Calculated properties

According to rev-vdW-DF2, Mo3STe7W (Pm) has a formation energy of -0.25 eV/atom.

According to PBE, MgN2Sn (R3m) has a formation energy of -0.21 eV/atom.

According to WC, CaSc2Si2 (P4mm) (remark: doubtful: it includes the strain energy of another functional's geometry) has a formation energy of -0.26 eV/atom.

Experiment gives CZr (Fm-3m) a formation enthalpy of -48.5 kcal/mol (298 K). At the r2SCAN level, rock-salt CZr (Fm-3m) shows a formation energy of -1.07 eV/atom.

In experiments on LaS (Fm-3m), the formation enthalpy is -456 kJ/mol (298 K). At the PET-MAD-S 1.6 (machine-learned potential) level, rock-salt LaS shows a formation energy of -2.45 eV/atom.

At the BLYP level, S8Sn2TiZr (C2/m) (remark: doubtful: it includes the strain energy of another functional's geometry) shows a formation energy of -0.77 eV/atom.

According to PET-OMat-S (machine-learned potential), Cd2S3Sn (P-3m1) has a formation energy of -0.47 eV/atom.

At the r2SCAN level, Ba2O6ScTa (P4/mmm) (remark: doubtful: it includes the strain energy of another functional's geometry) shows a formation energy of -3.48 eV/atom.

According to vdW-DF-C09, BaPbTi2O6 (P4/mmm) (remark: doubtful: it includes the strain energy of another functional's geometry) has a formation energy of -3.05 eV/atom.

According to PBE+D3(BJ), ordered WS1.5Te0.5 (Pmc21) has a formation energy of -0.70 eV/atom.

At the PET-MAD-S 1.6 (machine-learned potential) level, Rb2PdAgF6 (Fm-3m) shows a formation energy of -2.15 eV/atom.

At the PBEsol level, MgCu2-type Al2Lu shows a formation energy of -0.49 eV/atom.

According to r2SCAN, B20 CoGe (remark: doubtful: it includes the strain energy of another functional's geometry) has a formation energy of -0.03 eV/atom.

According to PBEsol, InBNAs (R3m) has a formation energy of -0.11 eV/atom.

According to PBE, ordered Sn0.25Ge0.75S (Pm) (remark: doubtful: it includes the strain energy of another functional's geometry) has a formation energy of -0.30 eV/atom.

According to r2SCAN, Sr3Mg3N4 (P2/m) has a formation energy of -0.68 eV/atom.

According to PET-OMat-S (machine-learned potential), Ti3Zr2N5 (R-3m) has a formation energy of -1.75 eV/atom.

According to PBEsol, Ge2SbScTe5 (P3m1) (remark: doubtful: it includes the strain energy of another functional's geometry) has a formation energy of -0.42 eV/atom.

According to r²SCAN+rVV10, HfS2Se2W (Pm) (remark: doubtful: it includes the strain energy of another functional's geometry) has a formation energy of -1.01 eV/atom.

At the PBEsol level, CsRbGe2I6 (Pm) shows a formation energy of -0.97 eV/atom.

As measured, ZnS (F-43m) has a formation enthalpy of -206 kJ/mol, or -1.07 eV/atom (298 K, thermochemical tables). According to PBEsol, ZnS (P3m1) has a formation energy of -0.82 eV/atom.

According to LDA, AlInN3Sc (P3m1) has a formation energy of -1.22 eV/atom.

At the MACE-MPA-0 (machine-learned potential) level, ordered Cd0.25Zn0.75O (Pm) shows a formation energy of -1.44 eV/atom.

At the PET-OMat-S (machine-learned potential) level, Ag6Cl8Mg (Fm-3m) shows a formation energy of -0.87 eV/atom.

According to PBE, ordered SnS0.5Se1.5 (P3m1) (remark: doubtful: it includes the strain energy of another functional's geometry) has a formation energy of -0.04 eV/atom.

At the PBE level, In3P2Sb (P3m1) (remark: doubtful: it includes the strain energy of another functional's geometry) shows a formation energy of -0.16 eV/atom.

At the PBE level, Fe4SiY (P6/mmm) shows a formation energy of -0.29 eV/atom.

According to PBE+D3(BJ), S2Se2SnZr (P3m1) has a formation energy of -0.96 eV/atom.

According to PBE+U, double perovskite Ba2FeMoO6 (Fm-3m) has a formation energy of -2.54 eV/atom.

At the PET-MAD-S 1.6+D3(BJ) (machine-learned potential) level, Ga4SSe2Te (P3m1) shows a formation energy of -0.63 eV/atom.

In the lab, AlO3Y (perovskite, Pnma) shows a formation enthalpy of -1813.4 kJ/mol, or -3.7589 eV/atom (298 K). At the PBE level, AlO3Y (R-3c) shows a formation energy of -3.31 eV/atom.

According to PBEsol, O6RuSr2Ti (P4/mmm) (remark: doubtful: it includes the strain energy of another functional's geometry) has a formation energy of -2.60 eV/atom.